- LiCa3OsO6 (space group R-3c, #167): HSE06 computed band gap E_g 2.73 eV
- tetragonal CsPb2Br5 (space group I4/mcm): vdW-DF-cx computed band gap E_g 3.00 eV; vs lab value: optical gap = 3.8 eV (powder, diffuse reflectance onset)
- CdP4 (space group P21/c): BEEF-vdW enthalpy of formation -0.09 eV atom⁻¹
- KZn4(BO3)3 (space group P2/c): revPBE+D3 average volume per atom 12.8 Å3/atom; vs lab value: volume = 12.70 Å³/atom (diffraction)
- Si-wadeite (potassium tetrasilicate): BEEF-vdW enthalpy of formation -2.62 eV atom⁻¹; vs lab value: K2Si4O9 (phase not stated): formation enthalpy = -1035 kcal/mol (298 K, crystalline, from the elements)
- inverse spinel cobalt gallate (space group Imma, #74): r2SCAN+rVV10 computed min. direct gap 0.83 eV
- rock-salt europium telluride: revPBE+D3 average volume per atom 32.8 Å3/atom; vs lab value: volume = 35.68 Å³/atom (diffraction)
- NaCl-type potassium bromide: SCAN longitudinal velocity of sound 3.21 km s⁻¹, v_T 1.79 km s⁻¹, Debye temperature θ_D 174 K; vs lab value: longitudinal speed of sound = 3.08 km/s (at 298 K), transverse speed of sound = 1.696 km/s (rock salt, single crystal, 300 K, Hill average of single-crystal constants, ultrasonic pulse), Debye temperature = 174 K (near absolute zero)
- B2 TiCo (space group Pm-3m, #221): BLYP C33 233 GPa, C44 54.4 GPa, C66 54.4 GPa; vs lab value: C44 = 68 GPa (rectangular parallelepiped resonance)
- antimony pentoxide (Sb2O5) (space group C2/c, #15): r2SCAN+D4 average volume per atom 11.4 Å3/atom; vs lab value: volume = 11.37 Å³/atom (diffraction)
- D03 trimanganese silicide: revTPSS enthalpy of formation -0.43 eV atom⁻¹; vs lab value: formation enthalpy = -110.5 kJ/mol (cubic, 298 K)
- wolframite-type MgMoO4 (space group P2/c): PBEsol (remark: of the electrons alone, at long wavelengths) index of refraction 2.21, n_max − n_min 0.278; vs lab value: MgMoO4 (C2/m): refractive index = 1.83 (powder, at 589 nm, middle principal value, grain immersion in white light)